Computed values

GeSiO4 (Cmmm), +1.2% uniaxial strain along [001]; PBEsol; atomic volume: 8.6 Å3/atom
corundum-type Ga2O3, uniaxially strained by -1.5% along [1-100]; MACE-MPA-0 (machine-learned potential); atomic volume: 9.9 Å3/atom [experimental value: unstrained Ga2O3 (C2/m): volume = 10.44 Å³/atom (273 K, diffraction)]
CoNiPt2Si4 (Pm); PBE; atomic volume: 13.6 Å3/atom
Li2Pd (P6/mmm); r²SCAN; atomic volume: 13.9 Å3/atom [experimental value: volume = 14.02 Å³/atom (diffraction)]
GaZn (P4/mmm); LDA; atomic volume: 15.7 Å3/atom
C4MoZr3 (C2/m), uniaxially strained by +3% along [001]; PBE; atomic volume: 12.5 Å3/atom
CoO4Ti2 (Fd-3m); PBE+U; atomic volume: 11.1 Å3/atom
AlB3N4 (Imm2); PBE+D3(BJ); atomic volume: 9.9 Å3/atom
O6Pb3Te (P21/m); rev-vdW-DF2; atomic volume: 18.2 Å3/atom
Al2GaInSe6 (R3), uniaxially strained by -1% along [11-20]; WC; atomic volume: 22.2 Å3/atom
3C-SiC (F-43m), -0.5% biaxial strain in the (001) plane; PET-MAD-S 1.6 (machine-learned potential); atomic volume: 10.3 Å3/atom [experimental value: unstrained SiC (F-43m): volume = 10.35 Å³/atom (diffraction)]
HgTe2Zn (P-4m2), (110) in-plane biaxial strain of +1.5%; PBE; atomic volume: 33.4 Å3/atom